Simulation summary

VSeTe in P-6m2
functional: PBE+D3(BJ)
magnetization M: 0.27 Bohr magnetons per atom

FePd in P-6m2, constrained to the CoFe lattice
functional: revPBE
magnetization M: 1.24 Bohr magnetons per atom
experiment: unstrained Fe0.5Pd0.5 (alloy, Fm-3m): saturation moment per atom = 1.604 μB